Computed values

As measured, Co (P63/mmc) has an ordered moment of 1.71 μB (powder, for Co). With r2SCAN, we obtain for hcp Co (P63/mmc) a density of states within about 0.2 eV of the Fermi energy of 0.791 states/eV per atom, a mean Fermi velocity ⟨v_F⟩ of 3.932 10⁵ m/s, a spin polarization near E_F of -68.86 %, a highest spin moment of any atom of 1.827 μ_B and an energy per atom referenced to the Pm-3n structure of -60.19 meV atom⁻¹.

With HSE06, we obtain for Tl2MgH4 (I4/mmm) a V/N of 16 Å3/atom.

Experimentally, unstrained VRh (P4/mmm) has a volume of 13.58 Å³/atom (diffraction). With PBEsol, we obtain for VRh (Cmmm) (under uniaxial strain of -0.75% in the [010] direction) a V/N of 13 Å3/atom.

With PET-OMat-S+D3(BJ) (machine-learned potential), we obtain for Ga6AlBN4As4 (P1) (-1.5% equibiaxial strain in (001)) a V/N of 15 Å3/atom.